Calculated properties

HSE06@PBE run on Ta3NbO10 (Pm), +1.5% uniaxial strain along [001], other dimensions held finished: calculated smallest direct gap = 4.396 eV
SCAN run on BSb (boron antimonide), freestanding sheet finished: calculated smallest direct gap = 0.426 eV
HSE06@PBE run on monoclinic ordered In₀.₂₅Ga₀.₇₅N (Pm, #6), -2% uniaxial deformation along [010] finished: calculated smallest direct gap = 1.883 eV; vs lab value: In0.25Ga0.75N (alloy, P63mc): band gap = 2.55 eV (film, 105 nm, 295 K, optical transmission)
hybrid DFT (HSE06) run on orthorhombic ordered PbS₀.₈₇₅Se₀.₁₂₅ (Fmm2, #42) finished: calculated smallest direct gap = 1.605 eV
DFT (PBE) run on tetragonal ScNbO₄ (scandium orthoniobate) (I4̄m2, #119) finished: calculated smallest direct gap = 2.354 eV; vs lab value: ScNbO4 (P2/c): optical gap = 4.8 eV (from a fit with excitons, not a Tauc plot, at room temperature, by diffuse reflectance, on a powder)
LAK run on rhombohedral ordered Mg₀.₂₅Cd₀.₅Zn₀.₂₅Se (R3m, #160) finished: calculated smallest direct gap = 1.839 eV
HSE06@PBE run on monoclinic ordered LaTa₀.₅Nb₀.₅O₄ (C2, #5), (100)-plane biaxial strain: -1.5% finished: calculated smallest direct gap = 5.909 eV
hybrid DFT (HSE06) run on orthorhombic ordered Hf₀.₅Zr₀.₂₅Ti₀.₂₅O₂ (Pmm2, #25), P = 10 GPa finished: calculated smallest direct gap = 3.898 eV
PBE0 run on monoclinic Pb₃SnTi₂O₉ (Cm, #8), +1% uniaxial deformation along [010] (remark: doubtful: the cell may not be fully relaxed) finished: calculated smallest direct gap = 4.572 eV
hybrid DFT (HSE06) run on ZnTe (F-43m), +2% biaxial strain in the (111) plane, other dimensions held finished: calculated smallest direct gap = 1.552 eV; vs lab value: unstrained ZnTe (F-43m): band gap = 2.26 eV (bulk)
LDA+SOC run on InS (indium(II) sulfide), freestanding sheet finished: calculated smallest direct gap = 1.625 eV
DFT (PBE) run on NaSnP (P63mc) finished: calculated smallest direct gap = 1.038 eV
GW (G0W0 from PBE) run on trigonal Na₃BrI₂ (P3̄m1, #164), (0001)-plane biaxial strain: +3% finished: calculated smallest direct gap = 5.358 eV
DFT (PBE) run on YNbN2S (P-6m2), +1% uniaxial strain along [0001] (remark: doubtful: the gap is so narrow that the bands may be crossed or inverted) finished: calculated smallest direct gap = 0.386 eV
LAK run on cubic Cs₄CaPb₃Br₁₂ (Im3̄m, #229) finished: calculated smallest direct gap = 3.132 eV
HSEsol run on MgZn3S4 (P3m1), +2% biaxial strain in the (0001) plane finished: calculated smallest direct gap = 3.364 eV; vs lab value: Zn0.75Mg0.25S (alloy, P63mc): band gap = 3.95 eV (film, 300 K, optical transmission)
GW (G0W0 from PBE) run on cubic hafnium(IV) oxide (Fm3̄m, #225) finished: calculated smallest direct gap = 5.486 eV; vs lab value: HfO2 (monoclinic, P21/c): smallest direct gap = 5.61 eV (powder, 300 K, diffuse reflectance)
revPBE run on orthorhombic Al₃PAs₂ (Imm2, #44), +2% uniaxial deformation along [100] finished: calculated smallest direct gap = 1.760 eV
DFT (PBE) run on SrAl2ZrO6 (Imm2) finished: calculated smallest direct gap = 3.553 eV
hybrid DFT (HSE06) run on CsH2PO4 (P21), -1.6% biaxial strain in the (001) plane finished: calculated smallest direct gap = 7.329 eV
DFT (PBEsol) run on YScTa2O8 (P2) finished: calculated smallest direct gap = 4.201 eV
DFT (PBE) run on CuAgCl2 (P-4m2), at 4 GPa finished: calculated smallest direct gap = 0.428 eV
HSE06@PBE run on ordered GaSe₀.₇₅S₀.₂₅, freestanding sheet finished: calculated smallest direct gap = 2.977 eV
DFT (r2SCAN) run on 21R-ZnS (R3m), started as R3m (form 1) finished: calculated smallest direct gap = 2.760 eV; vs lab value: ZnS (β, F-43m): band gap = 3.6 eV (0 K)
hybrid DFT (HSE06) run on rhombohedral GaAlO₃ (R3m, #160) finished: calculated smallest direct gap = 4.795 eV; vs lab value: GaAlO3 (alloy, R-3c): band gap = 6.45 eV (film, XPS energy-loss onset)
revPBE run on wurtzite Si₀.₅Ge₀.₅, +2.4% uniaxial deformation along [112̄0] (remark: doubtful: the gap is so narrow that the bands may be crossed or inverted) finished: calculated smallest direct gap = 0.199 eV
GW (G0W0 from PBE) run on half-Heusler ScNiBi, (001)-plane biaxial strain: -1.6% finished: calculated smallest direct gap = 0.914 eV
hybrid DFT (HSE06) run on GeSe₂ (germanium(IV) selenide), freestanding sheet finished: calculated smallest direct gap = 1.801 eV
hybrid DFT (HSE06) run on trigonal Rb₄SnPtBr₁₂ (P3̄m1, #164) finished: calculated smallest direct gap = 2.439 eV
DFT (PBEsol) run on beta-trisilicon tetranitride, P = 5 GPa finished: calculated smallest direct gap = 4.446 eV; vs lab value: Si3N4 (γ, spinel, Fd-3m) at ambient pressure: band gap = 5.05 eV (direct)
DFT (PBE) run on tetragonal NaLiZnO₂ (I4mm, #107), P = 7.5 GPa finished: calculated smallest direct gap = 2.248 eV
r2SCAN0 run on 3R-molybdenum(IV) selenide (R3m, #160), (0001)-plane biaxial strain: +1.5% finished: calculated smallest direct gap = 2.515 eV; vs lab value: unstrained MoSe2 (P63/mmc): smallest direct gap = 1.55 eV (single crystal, 300 K, A exciton transition energy, exciton binding not added, piezoreflectance)